Simulation summary

crystal, symmetry, case, method, result, expt.
Sn7Si5, P3m1, -, PBEsol, density ρ 4.823 g/cm^3; mean NN distance 2.586 Å; lattice constant a 4.246 Å; c-axis lattice parameter 21.43 Å; average of the 4 shortest interatomic distances from the Sn site 2.709 Å, -
MoZr4N5, "Immm, No. 71", -, r2SCAN, density ρ 7.547 g/cm^3; mean NN distance 2.251 Å; lattice constant a 3.200 Å; b lattice parameter 4.556 Å; c-axis lattice parameter 16.02 Å; average of the 6 shortest interatomic distances from the Mo site 2.264 Å, -
Ga2AlN3, Cc, -, PBEsol, density ρ 5.215 g/cm^3; mean NN distance 1.909 Å; lattice constant a 5.458 Å; b lattice parameter 9.451 Å; c-axis lattice parameter 5.459 Å; β (conventional cell) 109.5 degrees, -
TaTi2IrO8, "Pmmm, No. 47", -, r2SCAN, density ρ 7.548 g/cm^3; mean NN distance 1.966 Å; lattice constant a 3.066 Å; b lattice parameter 6.517 Å; c-axis lattice parameter 6.571 Å; average of the 6 shortest interatomic distances from the Ir site 2.040 Å, -
NaLaPI, P4/mmm, -, PBE, density ρ 4.371 g/cm^3; mean NN distance 3.022 Å; lattice constant a 4.274 Å; c-axis lattice parameter 6.651 Å; average of the 6 shortest interatomic distances from the P site 3.123 Å, -
Cs2BiSbTe4, "C2/m, No. 12", -, PBEsol, density ρ 5.911 g/cm^3; mean NN distance 3.257 Å; lattice constant a 17.80 Å; b lattice parameter 4.519 Å; c-axis lattice parameter 7.814 Å; β (conventional cell) 98.34 degrees, -
BaTiO3, "Pm-3m, No. 221", -, LDA, density ρ 6.346 g/cm^3; mean NN distance 2.132 Å; lattice constant a 3.937 Å; average of the 12 shortest interatomic distances from the Ba site 2.784 Å, "density = 6 g/cm³ (cubic perovskite, approximate), a = 4.007 Å (diffraction)"
Li2MnF6, "P-31c, No. 163", spins antiparallel between neighbouring (0001) planes, PBE, density ρ 3.111 g/cm^3; mean NN distance 1.890 Å, -
WTi3SSe7, "P3m1, No. 156", -, rev-vdW-DF2, density ρ 5.957 g/cm^3; mean NN distance 2.540 Å; lattice constant a 3.410 Å; c-axis lattice parameter 25.26 Å; average of the 6 shortest interatomic distances from the Ti site 2.541 Å, -
ZrRuSiN, "R3m, No. 160", -, LDA, density ρ 7.118 g/cm^3; mean NN distance 2.212 Å; lattice constant a 3.463 Å; c-axis lattice parameter 15.80 Å; average of the 3 shortest interatomic distances from the Ru site 2.294 Å, -
PdNi3Al4, P4/mmm, -, r2SCAN, density ρ 6.560 g/cm^3; mean NN distance 2.504 Å; lattice constant a 2.886 Å; c-axis lattice parameter 11.87 Å; average of the 14 shortest interatomic distances from the Pd site 2.774 Å, -
tetragonal PbTiO3, P4mm, -, PBEsol, density ρ 8.011 g/cm^3; mean NN distance 1.997 Å; lattice constant a 3.870 Å; c-axis lattice parameter 4.194 Å; closest interatomic contact involving lead 2.514 Å, "density = 7.94 g/cm³ (tetragonal, calculated from crystal structure), a = 3.902, c = 4.156 Å (tetragonal perovskite, single crystal, 298 K, neutron diffraction)"
ordered Ba0.5Sr0.5Zr0.5Ti0.5O3, "P4/n, No. 85", -, PBEsol, density ρ 5.788 g/cm^3; mean NN distance 2.128 Å; lattice constant a 5.709 Å; c-axis lattice parameter 8.099 Å, -
HfTa3C2P2, P3m1, -, PBE, density ρ 11.80 g/cm^3; mean NN distance 2.375 Å; lattice constant a 3.223 Å; c-axis lattice parameter 12.63 Å; average of the 6 shortest interatomic distances from the P site 2.559 Å, -
zinc-blende GaN, F-43m, -1.2% biaxial strain in the (110) plane, PBEsol, density ρ 6.223 g/cm^3; mean NN distance 1.932 Å; shortest center-to-vertex distance in the Ga coordination polyhedron 1.932 Å; d_max from Ga to its first coordination shell 1.941 Å; strain perpendicular to the (110) plane 0.708 %, "unstrained GaN (zincblende, F-43m): density = 6.095 g/cm³"
BaZrGe2O7, "Imma, No. 74", -, PBEsol, density ρ 6.261 g/cm^3; mean NN distance 1.983 Å; lattice constant a 6.835 Å; b lattice parameter 7.228 Å; c-axis lattice parameter 10.43 Å; average of the 2 shortest interatomic distances from the Zr site 1.985 Å, -
Fe6PdSn4, R-3m, -, PBEsol, density ρ 9.231 g/cm^3; mean NN distance 2.529 Å; lattice constant a 5.266 Å; c-axis lattice parameter 20.59 Å; average of the 2 shortest interatomic distances from the Pd site 2.567 Å, -
A15 Ta3Si, -, -, PBEsol, density ρ 14.49 g/cm^3; mean NN distance 2.614 Å; lattice constant a 5.077 Å; average of the 14 shortest interatomic distances from the Ta site 2.950 Å, "Ta3Si (PTi3 type, P42/n): density = 14.11 g/cm³"
SnS2, "P63/mmc, No. 194", -, PBE+D3(BJ), density ρ 4.580 g/cm^3; mean NN distance 2.624 Å; lattice constant a 3.586 Å; c-axis lattice parameter 11.90 Å; closest interatomic contact involving tin 2.624 Å, SnS2 (α): density = 4.5 g/cm³
SnPtS4, "P2/m, No. 10", -, PBE+D3(BJ), density ρ 6.112 g/cm^3; mean NN distance 2.428 Å; lattice constant a 5.296 Å; b lattice parameter 3.628 Å; c-axis lattice parameter 6.251 Å; β (conventional cell) 90.77 degrees, -
Hf2NbC2N, P3m1, -, PBE, density ρ 11.36 g/cm^3; mean NN distance 2.257 Å; lattice constant a 3.233 Å; c-axis lattice parameter 7.881 Å; average of the 6 shortest interatomic distances from the Nb site 2.261 Å, -
ordered Ge1.5Sn1.5N4, "Pm, No. 6", -, LDA, density ρ 5.907 g/cm^3; mean NN distance 1.897 Å; lattice constant a 8.127 Å; b lattice parameter 3.230 Å; c-axis lattice parameter 8.266 Å; β (conventional cell) 117.3 degrees, -
BaCaHf2O6, P4/mmm, -, PBE, density ρ 7.316 g/cm^3; mean NN distance 2.245 Å; lattice constant a 5.874 Å; c-axis lattice parameter 4.147 Å; average of the 12 shortest interatomic distances from the Ba site 2.953 Å, -
RuSe2, "P63/mmc, No. 194", -, PBE+D3(BJ), density ρ 7.335 g/cm^3; mean NN distance 2.491 Å; lattice constant a 3.405 Å; c-axis lattice parameter 11.68 Å; closest interatomic contact involving ruthenium 2.491 Å, "RuSe2 (pyrite, Pa-3): density = 8.25 g/cm³"
ilmenite-type LiAsO3, -, -, r2SCAN, density ρ 4.543 g/cm^3; mean NN distance 1.855 Å; lattice constant a 4.815 Å; c-axis lattice parameter 14.19 Å; average of the 6 shortest interatomic distances from the As site 1.838 Å, "a = 4.808, c = 14.21 Å (trigonal); LiAsO3 (C2/c): density = 3.66 g/cm³ (single crystal, pycnometry)"
ordered Sr0.5Ba0.5Ag2O2, "C2, No. 5", -, PBE, density ρ 6.123 g/cm^3; mean NN distance 2.165 Å; lattice constant a 8.766 Å; b lattice parameter 8.763 Å; c-axis lattice parameter 6.706 Å; β (conventional cell) 130.7 degrees, -
Mo6GaBi, "Pm-3, No. 200", -, PBE, density ρ 10.79 g/cm^3; mean NN distance 2.543 Å; lattice constant a 5.085 Å; average of the 12 shortest interatomic distances from the Bi site 2.865 Å, -
NbBPb2, "R3m, No. 160", -, PBEsol, density ρ 10.38 g/cm^3; mean NN distance 2.566 Å; lattice constant a 3.348 Å; c-axis lattice parameter 25.61 Å; mean first-shell distance at the Pb site 3.288 Å, -
B2 RuTi, Pm-3m, -, PBE, density ρ 8.467 g/cm^3; mean NN distance 2.667 Å; lattice constant a 3.080 Å; average of the 8 shortest interatomic distances from the Ti site 2.667 Å, a = 3.06 Å (CsCl type)
NaBiRu2O6, P4/mmm, -, r2SCAN, density ρ 7.415 g/cm^3; mean NN distance 2.084 Å; lattice constant a 3.975 Å; c-axis lattice parameter 7.515 Å; average of the 12 shortest interatomic distances from the Na site 2.867 Å, -
AuInPtSn, "F-43m, No. 216", -, PBE, density ρ 12.80 g/cm^3; mean NN distance 2.976 Å; lattice constant a 6.872 Å; average of the 8 shortest interatomic distances from the In site 2.976 Å, -
TaTiN2, "P-6m2, No. 187", -, PBEsol, density ρ 10.55 g/cm^3; mean NN distance 2.168 Å; lattice constant a 2.903 Å; c-axis lattice parameter 5.537 Å; average of the 6 shortest interatomic distances from the Ti site 2.162 Å, -